DFT results

Crystal & Symmetry & System & Method & Remark & Result & experiment \\
\hline
Mg2Cd4ZnS7 & R-3m & -1% biaxial strain in the (0001) plane & PET-OMAD-S (machine-learned potential) & - & atomic volume 18.3 Å³/atom & - \\
wurtzite HgTe & P63mc & on the lattice of CdTe & DFT (PBEsol) & doubtful & isotropic shear modulus μ (Hill approximation) 12.34 GPa; Hill Young's modulus E$_{H}$ 33.91 GPa; elastic tensor component C$_{11}$ 61.83 GPa; elastic tensor component C$_{12}$ 40.68 GPa; elastic tensor component C$_{13}$ 30.60 GPa; elastic tensor component C$_{33}$ 75.63 GPa & unstrained HgTe (F-43m): shear modulus = 14.7 GPa, Young's modulus = 39.4 GPa (290 K, Hill average from single-crystal stiffnesses) \\
perite (PbBiO$_{2}$Cl) & - & - & HSE06@PBE & - & theoretical direct gap E$_{g}$,dir 2.977 eV & optical gap = 2.45 eV (at an unstated temperature, by diffuse reflectance, on a powder) \\
GeSi$_{3}$ & P3m1, No. 156 & -1.2% (0001) biaxial strain & PBE0@PBE & - & theoretical energy gap 1.36 eV & - \\
In$_{2}$GaTe$_{2}$Se & Immm, No. 71 & 3 GPa & DFT-LDA & - & electronic DOS in a window of about ±0.2 eV centered on the Fermi energy 0.327 states/eV per atom & - \\
HfW & P4/mmm, No. 123 & - & r2SCAN meta-GGA & - & electronic DOS in a window of about ±0.2 eV centered on the Fermi energy 0.900 states/eV per atom; mean magnitude of the group velocity on the Fermi surface 5.029 10⁵ m/s & - \\
InAlP$_{2}$ & P-4m2, No. 115 & -0.5% (001) biaxial strain & GLLB-SC & - & theoretical energy gap 2.55 eV & Al0.5In0.5P (alloy, F-43m): smallest direct gap = 2.61 eV (film, 6e+17 carriers per cm³, p-type cladding layer in laser structure, photoreflectance) \\
Hf$_{3}$TiAl$_{2}$C$_{2}$ & P-3m1, No. 164 & P-3m1 ordering, 17% unlike pairs & r2SCAN meta-GGA & - & ΔH$_{f}$ -0.80 eV atom⁻¹ & - \\